revTPSS gives CaB<sub>3</sub>O<sub>3</sub>(OH)<sub>5</sub>·4H<sub>2</sub>O in P2<sub>1</sub>/c a volume per atom of 8.7 A^3/atom.
PBE+D3 predicts that rhenium heptoxide in P2<sub>1</sub>2<sub>1</sub>2<sub>1</sub> (remark: D3 may have made this false) has an E<sub>f</sub> of -1.55 eV/atom. Measurements on it find a formation enthalpy of -1240.1 kJ/mol (298 K).
HSE06+D3 predicts that Al<sub>4</sub>W in Cm has an E<sub>f</sub> of -0.18 eV/atom.
BEEF-vdW gives Mg<sub>2</sub>GeSe<sub>4</sub> in Pnma an E<sub>f</sub> of -0.84 eV/atom.
PET-MAD (a learned potential that was trained on r2SCAN), at its own relaxed structure and not DFT's predicts that B11 AuTi has an E<sub>f</sub> of -0.46 eV/atom.
MS2 gives Cu<sub>3</sub>Ba<sub>2</sub>O<sub>4</sub>Cl<sub>2</sub> in I4/mmm a volume per atom of 19.4 A^3/atom. As measured, it has a volume of 19.10 Å³/atom (diffraction).
LAK predicts that CdCs<sub>2</sub>Ge<sub>3</sub>S<sub>8</sub> in P2<sub>1</sub>2<sub>1</sub>2<sub>1</sub> has a volume per atom of 30.0 A^3/atom. When it is measured, the volume is 28.32 Å³/atom (293 K, diffraction).
RPBE predicts that calcium gallate in Pna2<sub>1</sub> has an E<sub>f</sub> of -2.08 eV/atom.